{"compound": "Ag2In2Sb", "space_group": "Cm", "method": "LDA", "remark": "doubtful: it includes the strain energy of another functional's geometry", "enthalpy of formation [eV atom⁻¹]": 0.09}
{"compound": "rooseveltite (bismuth(III) arsenate)", "method": "PBEsol", "cell volume per atom [Å³/atom]": 13.5, "experiment": "volume = 13.35 Å³/atom (diffraction)"}
{"compound": "STO", "space_group": "Imma", "system": "uniaxial strain ∥ [100]: -1%", "method": "CHGNet 0.3.0 (machine-learned potential)", "elastic strain energy [meV atom⁻¹]": 0.812, "uniaxial normal stress (compression negative) [GPa]": -2.075}
{"compound": "copper tantalum telluride", "space_group": "P-43m", "method": "PBEsol", "calculated smallest valence-to-conduction band gap at the same k-point [eV]": 1.588}
{"compound": "TaGeC2", "space_group": "P63mc", "method": "LDA", "remark": "without LO-TO splitting", "highest Γ-point phonon frequency [cm⁻¹]": 653}
{"compound": "CaBi2O4", "space_group": "Imma", "method": "PBEsol", "remark": "doubtful: it includes the strain energy of another functional's geometry", "relative energy vs. the R3m polymorph [meV atom⁻¹]": -23.69}
{"compound": "NbNiSi", "space_group": "F-43m", "method": "LDA", "N(E) within ~0.2 eV of E_F [states/eV per atom]": 0.898, "mean Fermi speed [10⁵ m/s]": 3.231}
{"compound": "diaspore (HAlO2)", "space_group": "Pnma", "method": "PBE+D3(BJ)", "remark": "without LO-TO splitting", "highest Γ-point phonon frequency [cm⁻¹]": 2814, "experiment": "HAlO2 (boehmite, orthorhombic, Cmc21): highest zone-centre phonon = 3290 cm⁻¹ (powder, 300 K, FTIR)"}